Computed values

With SCC-DFTB (tight binding), we obtain for 2H-silicon (ε_[1-100] = +0.5%, uniaxial) a mean atomic volume of 20.4 Å3/atom. Experimentally, unstrained Si (Fd-3m) has a volume of 20.02 Å³/atom (300 K, diffraction).
Calculations on orthorhombic TiW (Cmmm) (under +3.6% shear between [010] and [100]) with PBE yield a theoretical band gap Eg of 0.00 eV.
With PET-MAD-S 1.6 (machine-learned potential), we obtain for monoclinic Ba2SrTi3O9 (Pm) ((001) in-plane biaxial strain of -0.8%) a mean atomic volume of 12.6 Å3/atom.
With PBE+U, we obtain for monoclinic SrPr2Mn3O9 (C2/c) a formation energy per atom of -2.81 eV/atom.
Calculations on rock-salt TiC (Fm-3m) with PBE (remark: without LO-TO splitting) yield an ω_max(Γ) of 515 cm⁻¹.
With MACE-MPA-0 (machine-learned potential), we obtain for tetragonal BaSr2Hf3O9 (P4/mmm) (remark: without LO-TO splitting) an ω_max(Γ) of 802 cm⁻¹.
Calculations on BaTiTe3 (P63/mmc) with PBE yield a mean atomic volume of 32.3 Å3/atom.
With PBEsol, we obtain for L12 PtNi3 (remark: without LO-TO splitting) an ω_max(Γ) of 264 cm⁻¹.
Calculations on rhombohedral AgCu3Se2 (R-3m) with PBEsol yield a mean atomic volume of 16.3 Å3/atom.
Calculations on monoclinic ordered Ge0.8Si0.2 (C2/m) with PBEsol yield a formation energy per atom of 0.01 eV/atom.
With r²SCAN+D3(BJ), we obtain for rhombohedral ordered InTe0.5Se0.5 (R3m) (under 2 GPa) a theoretical minimum direct band gap of 0.548 eV.
With SevenNet-l3i5 (machine-learned potential), we obtain for cubic CoNi2Si (Fm-3m) a mean atomic volume of 10.5 Å3/atom.
With HSE06@PBE, we obtain for trigonal Sr3Hf2SnO9 (P-3m1) a theoretical band gap Eg of 6.07 eV.
Calculations on elpasolite K2NaFeF6 with PBE yield a mass density of 2.971 g/cm³, a mean nearest-neighbour distance of 2.200 Å, an a of 8.462 Å and a K-site bond length averaged over the 12 nearest neighbours of 2.996 Å. Measurements on K2NaFeF6 (Fm-3m) find a = 8.323 Å (elpasolite, X-ray diffraction).
With PBE, we obtain for orthorhombic CoCuSi2 (Pmn2_1) ((100) in-plane biaxial strain of -0.75%) (remark: doubtful) a strain perpendicular to the (100) plane of 0.883 %.
With PBE+D3, we obtain for rhombohedral Cd5Hg3S7Se (R3m) a mean atomic volume of 26.0 Å3/atom.
Calculations on Al3As2Sb (I-4m2) with PBE+D3 yield a mean atomic volume of 25.3 Å3/atom.
Calculations on trigonal Al2Cu (P-3m1) ((0001) in-plane biaxial strain of +1.2%) with PBE yield an a of 2.893 Å, a c-axis lattice parameter of 6.217 Å, a mass density of 4.330 g/cm³, a mean nearest-neighbour distance of 2.578 Å, a shortest Cu nearest-neighbour distance of 2.578 Å and a maximum first-shell bond length around copper of 2.893 Å. When unstrained Al2Cu (θ, tetragonal, I4/mcm) is measured, the density is 4.34 g/cm³.
Calculations on monoclinic SnSi2Ge3 (Cm) (Cm site ordering, fraction of unlike pairs = 44%) with PBEsol yield an a of 21.08 Å, a b-axis length of 4.053 Å, a c-axis lattice parameter of 7.039 Å, a mass density of 4.601 g/cm³, a mean nearest-neighbour distance of 2.437 Å and a conventional unit cell angle β of 109.5 deg.
Calculations on trigonal sodium selenite (P321) ((0001) in-plane biaxial strain of +2.25%) with PET-OMat-S (machine-learned potential) yield a mean atomic volume of 15.5 Å3/atom. Experiment gives unstrained Na2SeO3 (P21/c) a volume of 14.03 Å³/atom (293 K, diffraction).
With MACE-MPA-0 (machine-learned potential), we obtain for orthorhombic Hf3ZrC3As (Pmmm) a bulk modulus B of 193 GPa.
With vdW-DF-cx, we obtain for orthorhombic ScIn2AlN4 (Cmmm) (remark: without LO-TO splitting) an ω_max(Γ) of 640 cm⁻¹.
With PET-OMat-S (machine-learned potential), we obtain for SbFeO3 (R3c) (remark: not the ground state; without LO-TO splitting) an ω_max(Γ) of 669 cm⁻¹.
Calculations on rhombohedral ordered Cd0.8Hg0.2Se (R3m) with Stillinger-Weber (force field) (remark: without LO-TO splitting) yield an ω_max(Γ) of 258 cm⁻¹.
With PBEsol, we obtain for rock-salt zirconium carbide a density of states within about 0.2 eV of the Fermi energy of 0.153 states/eV per atom, an average band velocity magnitude at EF of 5.634 10⁵ m/s, a Hill-averaged shear modulus GH of 171.9 GPa, an E_Hill of 415.2 GPa, a second-order elastic constant C11 of 499.4 GPa and a second-order elastic constant C12 of 105.1 GPa. Experiment gives it a shear modulus of 172 GPa (single crystal, 298 K, carbon-deficient, C/Zr 0.94-0.89), a Young's modulus of 414 GPa (cubic), a C11 of 472 GPa (cubic, single crystal, 298 K) and a C12 of 99 GPa (rock salt, single crystal).
Calculations on HfZrSi2O8 (I-4m2) (-1.2% uniaxial strain along [100]) with HSE06@PBE yield a theoretical minimum direct band gap of 7.301 eV.
Calculations on orthorhombic MgW (Cmmm) ((001) biaxial strain, ε∥ = +1.5%, ε⊥ = 0) with PET-OMAD-S (machine-learned potential) yield an E_strained − E_unstrained of 9.682 meV atom⁻¹ and an average in-plane stress (σxx + σyy)/2 (tensile > 0) of 6.063 GPa.
Calculations on Pd3Ni4Ge4Si (I4mm) (+2% biaxial strain in the (001) plane) with LAK yield a theoretical band gap Eg of 0.00 eV.
With PBEsol, we obtain for Pb2HfTiO6 (Fm-3m) a theoretical band gap Eg of 2.39 eV.
Calculations on trigonal Hf8Al2C3N3 (P-3m1) with MACE-MPA-0 (machine-learned potential) (remark: without LO-TO splitting) yield an ω_max(Γ) of 519 cm⁻¹.
With MACE-MPA-0 (machine-learned potential), we obtain for cubic LiLu4AlS8 (F-43m) a bulk modulus B of 57 GPa.
With r2SCAN, we obtain for orthorhombic WRe (Cmmm) ((100) in-plane biaxial strain of +2%) (remark: doubtful: differences from other cells or methods may come from unequal k-meshes, smearings or other settings) a softest optical mode frequency at q = 0 (negative if unstable) of 93.97 cm⁻¹.